Q: What does DFT-PBE give for HfMoN2 (P-3m1) (+1.5% biaxial strain in the (0001) plane)?
A: The atomic volume is 11.3 Å³ per atom.

Task: estimate the SevenNet-0 (machine-learned potential) result for TiRu2IrO8 (No. 47).
Answer: G_H 63.16 GPa and polycrystalline Young's modulus (Hill) 173.8 GPa

Q: What does revPBE give for CaSiO3 (monocalcium silicate) (No. 221) (on the lattice of PbSiO3)?
A: The G_H is 101.6 GPa, the polycrystalline Young's modulus (Hill) is 236.3 GPa, the elastic stiffness constant C11 is 183.2 GPa, the elastic stiffness constant C12 is 83.39 GPa and the elastic stiffness constant C44 is 163.1 GPa.

Q: What does DFT-PBEsol give for ZrSnGeSi3N8 (No. 160) (+1.2% uniaxial strain along [0001])?
A: The atomic volume is 10.3 Å³ per atom.

Task: estimate the rev-vdW-DF2 result for AsF5 (arsenic(V) fluoride) (No. 87) (remark: doubtful).
Answer: lattice parameter a 6.444 Å, average nearest-neighbor distance 1.775 Å and d_min(F–first shell) 1.743 Å

Task: estimate the PET-OMat-S (machine-learned potential) result for ordered Ga0.5Al0.5N (No. 156) (P3m1 order with 33% unlike pairs).
Answer: relative energy vs. the P3m1 ordering with 17% heteroatomic pairs 0.444 meV per atom

Q: What does DFT-PBEsol give for ordered Hf0.25Zr0.5Ti0.25O2 (No. 3) (at 3 GPa)?
A: The atomic volume is 13.2 Å³ per atom.

Q: What does DFT-PBE give for delta-AuSn (No. 194)?
A: The density of states N(E) averaged over approximately E_F ± 0.2 eV is 0.326 states/eV per atom and the average Fermi velocity is 11.52 10⁵ m/s.

Q: What does DFT-PBEsol give for BaSe3 (barium triselenide) (No. 113) (+0.75% biaxial strain in the (001) plane)?
A: The min. optical phonon freq. at Γ (imag. as negative) is 57.26 cm^-1.

Task: estimate the PBE+D3(BJ) result for trigonal tellurium (+3% biaxial strain in the (0001) plane) (remark: doubtful: the gap is so narrow that the bands may be crossed or inverted).
Answer: calculated energy gap 0.03 eV
Experiment gives unstrained Te (P3121) a band gap of 0.33 eV (0 K).

Task: estimate the MACE-MPA-0+D3(BJ) (machine-learned potential) result for Sr2ZrTiO6 (I4/m).
Answer: total-energy difference E − E_P4/mmm -37.56 meV per atom

Task: estimate the PET-MAD-S 1.6 (machine-learned potential) result for rutile-type zirconium oxide.
Answer: atomic volume 12.9 Å³ per atom
Experimentally, ZrO2 (P21/c) has a volume of 11.73 Å³/atom (298 K, diffraction).

Q: What does DFT-PBE give for half-Heusler YNiBi (remark: without LO-TO splitting)?
A: The ω_max(Γ) is 174 cm^-1.

Task: estimate the DFT-PBEsol result for half-Heusler yttrium platinum bismuth (remark: without LO-TO splitting).
Answer: ω_max(Γ) 164 cm^-1

Q: What does rev-vdW-DF2 give for SiC11 (No. 187)?
A: The lattice parameter a is 2.602 Å, the c-axis lattice parameter is 20.45 Å, the theoretical density is 2.219 g cm⁻³ and the average nearest-neighbor distance is 1.502 Å.

Task: estimate the DFT-PBE result for ScCuS2 (No. 156) (at 6 GPa).
Answer: relative volume change -5.978 %

Q: What does DFT (LDA) give for Ag3PS4 (Pmn21) (+3.6% biaxial strain in the (001) plane, other dimensions held)?
A: The hole conductivity effective mass (directional harmonic mean) is 0.864 m_0.

Q: What does DFT-PBE give for ordered InAs0.75Sb0.25 (No. 7) (remark: doubtful: it includes the strain energy of another functional's geometry)?
A: The ΔE vs. I-42m order is 0.921 meV per atom.

Q: What does PBE0@PBE give for ordered AlP0.5As0.5 (No. 160) (at 3 GPa)?
A: The calculated energy gap is 2.62 eV.

Task: estimate the DFT-PBE result for ZrSn3O8 (No. 156).
Answer: atomic volume 30.0 Å³ per atom

Task: estimate the DFT-PBEsol result for B3NP2 (No. 156) (remark: without LO-TO splitting).
Answer: ω_max(Γ) 979 cm^-1

Task: estimate the DFT (LDA) result for ordered Mg0.5Zn0.5O (No. 115) (+3.6% shear strain between [100] and [001]).
Answer: calculated minimum direct band gap 1.995 eV
In experiments on Mg0.5Zn0.5O (alloy, P63mc), the band gap is 4.5 eV (film).

Q: What does DFT-PBEsol give for h-ZrRuAs?
A: The density of states N(E) averaged over approximately E_F ± 0.2 eV is 0.639 states/eV per atom.

Task: estimate the DFT-PBE result for AgZn3SbO6 (No. 167).
Answer: E_form -0.96 eV atom⁻¹

Task: estimate the DFT (LDA) result for ScInO3 (R3c) (remark: without LO-TO splitting).
Answer: ω_max(Γ) 645 cm^-1

Task: estimate the DFT-PBEsol result for a free-standing 2D crystal of WTe2 (tungsten(IV) telluride) (+1.6% uniaxial strain in its plane, at right angles to a shortest lattice vector, other dimensions held).
Answer: electron affinity 3.66 eV

Q: What does PBE+U give for RbK3EuBr6 (R-3c)?
A: The atomic volume is 38.5 Å³ per atom.

Task: estimate the DFT-PBEsol result for KGaSiO4 (P63).
Answer: calculated minimum direct band gap 4.074 eV

Q: What does DFT-PBE give for TlPbI3 (Cmcm)?
A: The E_form is -0.78 eV atom⁻¹.

Q: What does DFT-PBEsol give for tetragonal WO3 (P4/ncc) (at 2 GPa)?
A: The relative volume change is -2.895 %.

Q: What does PW91 give for VTaO4 (No. 65) (at 5 GPa)?
A: The atomic volume is 11.0 Å³ per atom.

Task: estimate the DFT-PBEsol result for Pb2SnS2Se (No. 44) (-1% uniaxial strain along [100]).
Answer: total energy per atom referenced to zero strain 0.550 meV per atom and tension-positive uniaxial stress -0.621 GPa